Computed values

compound; space group; theory; vertex-corrected QSGW band gap [eV]; minimum direct band gap from QSGW with vertex corrections [eV]; lab value
CMgN2; R-3m; QSGW with the vertex; 7.19; 7.57; -
ordered Ga0.25Al0.75Sb; P-43m; QSGW with the vertex; 1.33; 1.54; -
Ge; -; QSGW with the vertex; 0.88; 0.94; -
ordered InAs0.5P0.5; P-4m2; QSGW with the vertex; 1.02; 1.02; -
AlCdCuTe3; C2221; QSGW with the vertex; 2.11; 2.11; -
PtSbY; F-43m; QSGW with the vertex; 0.72; 0.72; band gap = 0.16 eV (high-temperature resistivity)
pyrochlore La2Hf2O7; Fd-3m; QSGW with the vertex; 7.44; 7.44; La2Hf2O7 (Fd-3m): band gap = 5.6 eV (film, photoconductivity)
As2O8Sr3; R-3m; QSGW with the vertex; 8.15; 8.18; -
Hg3S2Se; C2; QSGW with the vertex; 2.07; 2.07; -